HSE06 gives 2H-WSSe a theoretical VBM–CBM gap of 1.30 eV. When WSSe (P3m1) is measured, the optical gap is 1.89 eV (film, 1 layer, 4 K, reflectance contrast and photoluminescence).
r2SCAN gives the (100) facet of SnSiO₄ (space group P4̄2₁m, no. 113) (d_slab = 9.1 Å) a theoretical VBM–CBM gap of 2.39 eV.
r2SCAN gives the (010) facet of Ti₃SeS₂ (space group Cm, no. 8) (d_slab = 4.9 Å) a theoretical VBM–CBM gap of 0.00 eV.
LDA (VWN) predicts that a sheet of BiSbTe₃ (space group R3m, no. 160) (3L) has a theoretical VBM–CBM gap of 0.32 eV.
r2SCAN gives the (110) surface of Sb2AsS2 (space group C2/m) (14.7 Å film) a theoretical VBM–CBM gap of 0.43 eV.
r²SCAN+D3(BJ) gives the (10-10) surface of silver subfluoride (Ag2F) (space group P-3m1) (10.2 Å film) a theoretical VBM–CBM gap of 0.00 eV. In the lab, bulk Ag2F (P-3m1) shows a band gap of 0 eV (a metal, no gap).
HSE06 predicts that In₄Sb₃P (space group P4̄3m, no. 215) has a theoretical VBM–CBM gap of 0.24 eV.
PBEsol predicts that MgZrSb₂ (space group R3̄m, no. 166) has a theoretical VBM–CBM gap of 0.00 eV.
PBE gives the (010) facet of Pt₂S₂SeTe (space group Cm, no. 8) (d_slab = 7.5 Å) a theoretical VBM–CBM gap of 0.00 eV.
PBEsol gives PdFe (space group R3̄m, no. 166) a theoretical VBM–CBM gap of 0.00 eV.
HSE06@PBE gives Al3GaO6 (space group Cm) a theoretical VBM–CBM gap of 5.64 eV. In the lab, Al3GaO6 (alloy, R-3c) shows a band gap of 7.88 eV (film, XPS energy-loss onset).
PBE predicts that a (11-20) film of yttrium orthoaluminate (YAlO₃) (approximately 8 Å thick, indexed in the ordered unit cell, with S on the outermost O sites) has a theoretical VBM–CBM gap of 3.15 eV.
PBEsol gives ZnGeO₂ (space group Pm, no. 6) a theoretical VBM–CBM gap of 1.70 eV.
HSE06@PBE predicts that tantalum pentoxide (Ta₂O₅) (space group Pmmn, no. 59) has a theoretical VBM–CBM gap of 4.09 eV. In the lab, Ta2O5 (phase not stated) shows a band gap of 4.2 eV (300 K).
LAK gives the (010) facet of SnGeTe₂ (space group Cm, no. 8) (d_slab = 8.6 Å) a theoretical VBM–CBM gap of 0.61 eV.
HSE06@PBE gives the (010) facet of K₂NaAlAs₂ (space group Ibam, no. 72) (d_slab = 7.6 Å) a theoretical VBM–CBM gap of 1.17 eV.